Computed values

D03 FeCo₃, neutral cobalt-site vacancy, Co-rich / r2SCAN / defect formation energy 1.6 eV
Cs2GeCl6 (space group Fm-3m) / r2SCAN / E_form -1.7 eV per atom [measured: formation enthalpy = -1451 kJ/mol (single crystal, 298 K)]
K₂MnAs₂ (space group Ibam), (010) face / PET-MAD / machine learning force field (MLFF) energy of nondissociative N₂ adsorption at MLFF-relaxed geometries -0.13 eV
Er₃CuGeS₇ (space group P6₃), (101̄0) face / HSE06, as a correction to r2SCAN+rVV10 (remark: 4f levels left out) / IP (HSE06, most stable facet) 6.31 eV / electron affinity χ calculated with HSE06 3.54 eV
K₃NaSe₂ (space group P2₁/m), (100) face / r2SCAN+rVV10 / surface formation energy 0.3 J/m2
SrCa₂Ti₂O₇ (space group Cmc2₁), (001) face / r2SCAN / surface formation energy 1.2 J/m2
trigonal GeSb₄Te₇ / HSE06 with spin-orbit coupling / computed band-gap energy 0.1 eV [measured: GeSb4Te7 (amorphous): optical gap = 0.5 eV (film, optical transmission)]
Zr₂C (space group P3̄m1), NM calculation / r2SCAN / E_form -0.7 eV per atom
β-BaZrF₆ / r2SCAN / mean atomic volume 15 A^3/atom [measured: volume = 15.02 Å³/atom (293 K, diffraction)]
BaCaAlF₇ (space group P2/c) / r2SCAN / crystallographic density Dx 4.16 g/cc / decomposition energy ΔEd (compound minus competing phases) -5 meV/atom / cohesive energy (E_coh) 5.51 eV per atom
Cr₃Ni₇ (space group C2/m), (010) face / r2SCAN / work function 4.5 eV
Al4Sb3As (space group P-43m) / HSE06 / computed smallest direct gap 1.57 eV / computed band gap including spin-orbit coupling 1.22 eV
CaHo₂Te₂Se₂ (space group P2/m), (111) face / r2SCAN+rVV10 (remark: 4f levels left out) / E_vac − E_VBM 5.4 eV
Ga₃SiCN₃ (space group P3m1) / the study of doping limits (r2SCAN, against HSE06's band edges) / p-type doping limit above the VBM 1.94 eV / n-type dopability limit below the conduction-band minimum (CBM) 1.05 eV
TiCuSi (space group Pnma), (210) face / r2SCAN / ΔE_ads of undissociated NH₃ at the r²SCAN level -1.31 eV
Tl2B2Se7 (space group C2/c) / the study of doping limits (r2SCAN, against HSE06's band edges) / p-type doping limit above the VBM -0.01 eV